Benchmark for CeCuOSe (P4/nmm)

Lattice constant a. Calculations give 3.918 Å with GGA-PBEsol. Measurements give 4.019 Å.

Lattice constant c. Calculations give 8.63 Å with GGA-PBEsol. Measurements give 8.711 Å.